Cd2PbSnS4 in Cmmm, no. 65 by DFT (PBEsol) → theoretical bandgap energy 0.00 eV
post-perovskite calcium iridate by optB88-vdW → mean density of states in a window of roughly ±0.2 eV centred on EF 0.634 states/eV per atom, spin polarisation near the Fermi level -7.15 %, maximum local spin moment 0.245 μ_B
Ag3Zn3Sn2 in Pmm2 by DFT (PBE) → mean density of states in a window of roughly ±0.2 eV centred on EF 0.294 states/eV per atom
GeBi3SbTe7 in P3m1, no. 156 by r2SCAN meta-GGA (remark: doubtful: it includes the strain energy of another functional's geometry) → ΔHf -0.19 eV atom⁻¹
LaFe3Sn2 in P6/mmm, no. 191 by PBE+rVV10L → magnetization M 1.02 μB/atom
HfSiO4 in F-43m, +1% biaxial strain in the (001) plane by DFT (PBE) → strain-induced change in total energy 0.942 meV per atom, average in-plane stress (tensile positive) 0.749 GPa
ordered SnS0.75Se0.25 in Imm2, no. 44 by rev-vdW-DF2 → theoretical bandgap energy 0.28 eV [experiment: SnS0.75Se0.25 (alloy, orthorhombic, Pnma): smallest direct gap = 1.2 eV (film, UV-Vis transmission)]
HfZn in Pm-3m by DFT (PBEsol) (remark: without LO-TO splitting) → highest optical phonon frequency at Γ 168 1/cm
ordered BaHf0.5Zr0.5Te3 in P-3m1, no. 164 by DFT (PBE) → mass per unit volume 6.237 g/cm3, nearest-neighbor distance averaged over all atoms 3.090 Å, cell length a 7.794 Å, length of lattice vector c 6.630 Å, ⟨dNN⟩ (Te site, 2-fold coordination) 2.896 Å
TaVMoC2 in R3m, no. 160, uniaxial strain ε = +3% along [1-100] by r2SCAN meta-GGA → average transverse strain -0.736 %
Cd3S2Se in Cm by DFT (PBEsol) → hole effective mass (harmonic mean over directions) 0.258 m0
ordered Hf0.25Ti0.75 in P-6m2, no. 187, at the lattice parameters of HfZr3 by DFT (PBEsol) → mean density of states in a window of roughly ±0.2 eV centred on EF 1.312 states/eV per atom, average Fermi velocity 2.232 10⁵ m/s
Ag2AlGaSe4 in I-4 by DFT (PBEsol) → me* 0.08 m0
GaBNP in P3m1, no. 156 by SevenNet-0 (machine-learned potential) → ΔHf -0.33 eV atom⁻¹
PbCdSe2 in R-3m, no. 166 by PET-OMAD-S (machine-learned potential) → bulk modulus 57 GPa
YInAlN3 in I4mm, no. 107 by DFT (PBEsol) → ΔHf -0.83 eV atom⁻¹
ordered W0.5Mo0.5Te2, 2D form by MS2 → mean density of states in a window of roughly ±0.2 eV centred on EF 0.175 states/eV per atom
sodium bismuth titanate in P4mm, no. 99 by HSE06 hybrid DFT → theoretical minimum vertical band gap 4.086 eV [experiment: NaBiTi2O6 (alloy, R3c): band gap = 3.26 eV (diffuse reflectance)]
ferroelectric orthorhombic hafnium oxide by revTPSS → average volume per atom 11.1 Å3/atom [experiment: HfO2 (P21/c): volume = 11.53 Å³/atom (diffraction)]
T′-phase praseodymium cuprate by DFT (PBE) → magnetization M 0.51 μB/atom
ordered PbSe0.75S0.25 in Pm-3m, no. 221 by BLYP → theoretical minimum vertical band gap 0.464 eV
InGa2PSb2 in Imm2, +0.8% uniaxial strain along [100] by DFT (PBEsol) → cell length a 4.279 Å, b-axis lattice constant 4.280 Å, length of lattice vector c 18.03 Å, mass per unit volume 5.317 g/cm3, nearest-neighbor distance averaged over all atoms 2.565 Å, minimum distance from In to its nearest neighbors 2.576 Å
cubic Laves phase GdNi2 by DFT-LDA → mean density of states in a window of roughly ±0.2 eV centred on EF 0.508 states/eV per atom, maximum local spin moment 6.894 μ_B
ordered Ge0.5Si2.5C in R3m, no. 160, (0001) in-plane biaxial strain of +2% by DFT (PBEsol) → theoretical bandgap energy 0.00 eV
MnPdPtCo in P4mm by DFT (PBE) → ΔHf -0.05 eV atom⁻¹
Ga2Al5As7 in C2, no. 5, (100) in-plane biaxial strain of -1.5% by DFT (PBE) → me* 0.35 m0
Si3Ge2Sn in P3m1, no. 156 by DFT (PBEsol) → cell length a 4.029 Å, length of lattice vector c 19.77 Å, mass per unit volume 4.162 g/cm3, nearest-neighbor distance averaged over all atoms 2.431 Å, minimum distance from Ge to its nearest neighbors 2.395 Å, longest Ge bond length in the first coordination shell 2.641 Å
Rb2Pd3Se4 in Fddd, no. 70 by PET-MAD-S 1.6 (machine-learned potential) → average volume per atom 27.3 Å3/atom
Mg4Zn3O7 in Imm2, no. 44, (010) in-plane biaxial strain of +1% by AM05 → theoretical bandgap energy 2.05 eV
PbCl2-type thorium dioxide by DFT (PBEsol) → average volume per atom 13.4 Å3/atom [experiment: ThO2 (Fm-3m): volume = 14.57 Å³/atom (diffraction)]
ordered Hf0.5Zr0.5O2 in P-4m2, no. 115, (001) in-plane biaxial strain of +3% by PET-OMat-S (machine-learned potential) → strain-induced change in total energy 33.26 meV per atom, average in-plane stress (tensile positive) 14.76 GPa
CoVAsO6 in Cc, no. 9 by SevenNet-l3i5 (machine-learned potential) → average volume per atom 13.8 Å3/atom